First-principles data

Task: estimate the rVV10 result for ZrSnS3Se (#156).
Answer: V/N 24.3 Å^3/atom

Task: estimate the GGA-PBEsol result for Pb4Se2TeS (Cm) (remark: doubtful).
Answer: hole effective mass (harmonic mean over directions) 0.107 m0

In the lab, AgCl (Fm-3m) shows a volume of 21.33 Å³/atom (diffraction).
Q: What does PET-OMat-S (machine-learned potential) give for rock-salt AgCl?
A: The V/N is 22.0 Å^3/atom.

Task: estimate the PET-MAD-S 1.6 (machine-learned potential) result for MgCd3S3Se (P3m1) (-2.4% biaxial strain in the (0001) plane).
Answer: V/N 24.9 Å^3/atom

Q: What does SCAN give for Na2SrPbBr6 (R3) (remark: doubtful: it includes the strain energy of another functional's geometry)?
A: The formation energy from the elements is -1.83 eV per atom.

Q: What does r²SCAN give for ordered Sc0.4Ga0.6N (#44) (same cell size and shape as Sc2Al3N5)?
A: The average distance from each atom to its closest neighbor is 1.949 Å and the average distance from the Ga site to its 4 nearest neighbors is 1.931 Å.

Task: estimate the PBEsol+D3 result for H (#205) (P = 3 GPa) (remark: doubtful: the pseudopotential, basis or grid may have caused an error).
Answer: V/N 6.0 Å^3/atom

Q: What does r²SCAN give for Cs2SnCl5I (#107) (remark: without LO-TO splitting)?
A: The maximum zone-center phonon frequency (no LO-TO splitting) is 295 cm-1.